DFT results

According to HSE12s, orthorhombic AuPd2Ta in Fmmm has a V/N of 15.7 Å³/atom.

At the r2SCAN level, monoclinic Cd2LiAg2Au4 in Cm shows a V/N of 17.6 Å³/atom.

At the HSE06 level, tetragonal B4CO4 in I-4 shows a V/N of 6.6 Å³/atom.

At the MACE-MPA-0+D3(BJ) (machine-learned potential) level, orthorhombic Sr2BaO3 in Immm shows a V/N of 18.5 Å³/atom.

At the HSE06 level, ZnAl2SeTe3 in P1 shows a V/N of 29.3 Å³/atom.

According to r2SCAN, hexagonal BiInMnZr6 in P-6 has a V/N of 21.9 Å³/atom.

According to SevenNet-0 (machine-learned potential), hexagonal Al6MnSi2 in P-62m has a V/N of 15.5 Å³/atom.

At the r2SCAN level, Cu2SiSeTe2 in Cmc21 shows a V/N of 24.1 Å³/atom.

At the r²SCAN+SOC level, tetragonal Ga2NbTa2 in P4/mbm shows a V/N of 16.5 Å³/atom.

At the PET-OMat-S (machine-learned potential) level, monoclinic NiFeLa4O8 in C2/m (remark: doubtful: it relaxed to a cell whose proportions differ from the given one's by over 8%) shows a V/N of 14.2 Å³/atom.

Measurements on Li2CO3 (C2/c) find a volume of 9.74 Å³/atom (diffraction). At the PBEsol level, hexagonal Li2CO3 in P63/mmc shows a V/N of 9.5 Å³/atom.

At the PBEsol level, tetragonal Ir2GeB2 in I4/mmm shows a V/N of 11.6 Å³/atom.

At the PET-OMat-S (machine-learned potential) level, tetragonal ZnMgGe2P4 in I-4 shows a V/N of 21.5 Å³/atom.

At the r²SCANh level, tetragonal ZnMgGeSiAs4 in I-4 shows a V/N of 22.9 Å³/atom.

At the PBEsol level, monoclinic Ga12TeSe5S4 in P2/m shows a V/N of 19.8 Å³/atom.

Experiment gives SrBi2O6 (P-31m) a volume of 15.77 Å³/atom (diffraction). According to r2SCAN, SrBi2O6 in P-31m has a V/N of 16.1 Å³/atom.

According to r²SCAN+SOC, CaNb2Ru3 in P4/mmm has a V/N of 17.2 Å³/atom.

At the EAM (force field) level, monoclinic Ag2Pd3Pt in P21/m shows a V/N of 15.2 Å³/atom.

At the MACE-MPA-0 (machine-learned potential) level, monoclinic Co5Ir2 in C2/m shows a V/N of 12.1 Å³/atom.

At the MACE-MPA-0 (machine-learned potential) level, ThCr2Si2-type Ru2BaAs2 shows a V/N of 22.0 Å³/atom.

According to PBEsol, monoclinic PdNiPt2Hf4Ge4 in Cm has a V/N of 18.2 Å³/atom.

According to r2SCAN, trigonal ScYRb2S4 in P-3m1 has a V/N of 25.9 Å³/atom.

According to MACE-MPA-0 (machine-learned potential), Pt2OCl2 in I41/amd has a V/N of 21.9 Å³/atom.

Experimentally, NiTe (P63/mmc) has a volume of 18.15 Å³/atom (diffraction). At the rVV10 level, rhombohedral NiTe in R3m shows a V/N of 21.9 Å³/atom.

According to PBEsol, Nb2GaB in P63/mmc has a V/N of 14.8 Å³/atom.

At the MACE-MPA-0 (machine-learned potential) level, trigonal Na2RbCs3As2 in P3m1 shows a V/N of 42.6 Å³/atom.

At the PBEsol level, HfPdSb in Pnma shows a V/N of 18.9 Å³/atom.

At the MACE-MPA-0 (machine-learned potential) level, Hf4InC2Te in Amm2 shows a V/N of 17.6 Å³/atom.

According to PBEsol, Ba2CaS3 in Immm has a V/N of 28.9 Å³/atom.

According to EAM (force field), tetragonal MoTa3 in I4/mmm has a V/N of 17.3 Å³/atom.

At the HSE06 level, monoclinic Sn3GeSi9C in Cm shows a V/N of 21.0 Å³/atom.

According to HSE06, cubic CoKRb2H6 in Fm-3m has a V/N of 14.8 Å³/atom.